formula  symmetry  experiment  functional  E_f [eV atom⁻¹]
T′-Nd2CuO4  I4/mmm  -  r2SCAN+U  -2.9
MgTi23O40  Cm  -  r2SCAN+U  -3.2
Rb3LiU2S6  C2/m  -  r2SCAN+rVV10  -1.7
Zr2Mn  C2/m  -  r²SCAN  0.0
potassium monoferrite (KFeO₂)  Pbca  formation enthalpy = -691 kJ/mol (298 K, thermochemical tables)  r2SCAN+U  -1.8
Y-In-Sn compound Y₂InSn₂  P4/mbm  -  r²SCAN  -0.7
Mg-Cu-Ag compound Mg₆Cu₂Ag  Immm  -  r²SCAN  -0.1
Co-Ni compound Co₃Ni₅  Pmm2  -  r²SCAN  0.0
Ca-Ni-Bi compound Ca₆Ni₂Bi  Immm  -  r²SCAN  -0.3
Sr3Zn2Al  Pnma  -  r²SCAN  -0.2
rubidium thallium neptunium oxide (RbTl₄Np₃O₁₂)  Im3̄m  -  r²SCAN  -2.2
Ti-Pd-Au-Al compound Ti₂PdAuAl₂  P6̄m2  -  r²SCAN  -0.6
sodium magnesium thorium telluride (Na₂MgThTe₄)  P2/m  -  r2SCAN+rVV10  -1.2
cesium potassium tin fluoride (CsKSnF₆)  P312  -  r²SCAN  -3.0
Sc-Cu-Ag-Al compound Sc₄CuAg₂Al  R3̄m  -  r²SCAN  -0.3
manganese iron aluminum carbide (MnFe₂AlC)  C2/m  -  r²SCAN  -0.1